Calculated properties

We ran DFT-HSE06 on Sr₂₄Hf₅ZrO₃₆ (space group P3̄, no. 147) and found that its theoretical bandgap energy is 5.32 eV. When thallium tetracyanoborate (TlBC₄N₄) (space group I4₁/a, no. 88) is calculated with DFT-HSE06, the theoretical bandgap energy is 5.92 eV. When NiVO₄ (space group C2/m, no. 12) is calculated with DFT-HSE06, the theoretical bandgap energy is 0.98 eV. When HfSn2O6 (space group Pbcn) is calculated with DFT-HSE06, the theoretical bandgap energy is 4.26 eV. When Ni2GeO4 (space group Fd-3m) is calculated with r2SCANh, the theoretical bandgap energy is 3.60 eV. We ran DFT-r2SCAN on CuHg2AlTe4 (space group Pmn21) and found that its theoretical bandgap energy is 0.48 eV. Measurements on CaIn2S4 (Fd-3m) find a band gap of 1.98 eV. When calcium indium sulfide (CaIn₂S₄) (space group Pnma, no. 62) is calculated with HSE06 with spin-orbit coupling, the theoretical bandgap energy is 2.56 eV. When SbSe₂ (space group C2/m, no. 12) is calculated with DFT-HSE06, the theoretical bandgap energy is 1.08 eV. We ran DD-r2SCANH on Dy3Ag3Bi4 (space group I-43d) (remark: 4f levels left out) and found that its theoretical bandgap energy is 0.82 eV. When K₂Na₂OBr₂ (space group I4/mmm, no. 139) is calculated with evGW0, the theoretical bandgap energy is 4.54 eV. We ran DFT-r2SCAN on Sc2TiRe3 (space group R-3m) and found that its theoretical bandgap energy is 0.00 eV. When Zr₂IrZn (space group Fm3̄m, no. 225) is calculated with DFT-r2SCAN, the theoretical bandgap energy is 0.00 eV. When YSc₃O₆ (space group P2₁/m, no. 11) is calculated with SCAN, the theoretical bandgap energy is 3.18 eV. We ran evGW0 on GaTiTaO₆ (space group P4₂nm, no. 102) and found that its theoretical bandgap energy is 4.09 eV. We ran DFT-HSE06 on SrMg₁₅B₁₄₄N₁₆ (space group R3m, no. 160) and found that its theoretical bandgap energy is 2.18 eV. We ran DFT-HSE06 on Ba₃AgCr₄(PO₄)₈ (space group P1, no. 1) and found that its theoretical bandgap energy is 1.88 eV. When Co2Sn3S3 (space group R-3) is calculated with DFT-HSE06, the theoretical bandgap energy is 0.98 eV. Measurements on BaBi2Nb2O9 (I4/mmm) find a band gap of 3.3 eV (powder, UV-visible absorption edge). When barium bismuth niobate (BaBi₂Nb₂O₉) (space group Fmm2, no. 42) is calculated with DFT-HSE06, the theoretical bandgap energy is 3.82 eV. We ran DFT-HSE06 on Hf24ZrGe7O64 (space group P-42m) and found that its theoretical bandgap energy is 6.36 eV. We ran DFT-HSE06 on Ca3SnSi2O9 (space group P21/c) and found that its theoretical bandgap energy is 5.49 eV. We ran DFT-HSE06 on Ag₂InBS₄ (space group I4̄, no. 82) and found that its theoretical bandgap energy is 2.17 eV. When Hf3SnO8 (space group P2) is calculated with HSEsol, the theoretical bandgap energy is 5.59 eV. We ran DFT-HSE06 on LiU₃O₈ (space group Amm2, no. 38) and found that its theoretical bandgap energy is 3.45 eV. We ran DFT-r2SCAN on ordered PdSe₀.₅S₀.₅ (space group P4̄m2, no. 115) and found that its theoretical bandgap energy is 0.00 eV. When Ti3Ge (space group P42/n) (no spin) is calculated with DFT-r2SCAN, the theoretical bandgap energy is 0.00 eV. When Bi₃SbS₆ (space group P2₁/m, no. 11) is calculated with DFT-HSE06, the theoretical bandgap energy is 1.51 eV. When YAg₁₆Al₇B₈O₃₂ (space group I4̄, no. 82) is calculated with DFT-HSE06, the theoretical bandgap energy is 1.89 eV. We ran DFT-r2SCAN on Nd4PTe3 (space group Cmmm) (remark: 4f levels left out) and found that its theoretical bandgap energy is 0.00 eV. When SrNi₃ (space group P6₃/mmc, no. 194) is calculated with DFT-r2SCAN, the theoretical bandgap energy is 0.00 eV. We ran DFT-HSE06 on Ag₂CdSiTe₄ (space group I4̄, no. 82) and found that its theoretical bandgap energy is 1.44 eV. When Ca₄Hf₄O₁₁ (space group Pm, no. 6) is calculated with DFT-HSE06, the theoretical bandgap energy is 1.52 eV. In experiments on Cd0.8Zn0.2Te (alloy, F-43m), the optical gap is 1.57 eV (300 K, transmission cut-on energy, optical transmission). When Cd4ZnTe5 (space group R3m) is calculated with DFT-HSE06, the theoretical bandgap energy is 1.53 eV.